Crystal & Space group & System & Functional & Remark & Result & experiment \\
\hline
Zn₂STe & #156 & [0001] axis strained by +3%, remaining dimensions unchanged & PBEsol & - & E_strained − E_unstrained 6.499 meV atom⁻¹; uniaxial stress σ (positive in tension) 3.431 GPa & - \\
9R-BaRuO3 & R-3m & +1.8% shear strain between [1-100] and [11-20] & PET-OMat-S (machine-learned potential) & without LO-TO splitting & highest-frequency Γ mode without LO–TO splitting 590 cm⁻¹ & unstrained BaRuO3 (9-layer polytype, R-3m): highest zone-centre phonon 625 cm⁻¹ (single crystal, 300 K, Raman scattering) \\
barium aluminum bismuth oxide Ba₂AlBiO₆ & #225 & - & PBEsol & - & mean atomic volume 13.3 Å^3/atom & - \\
Ti₆AgAu intermetallic & #200 & - & PBEsol & - & compression modulus 142 GPa & - \\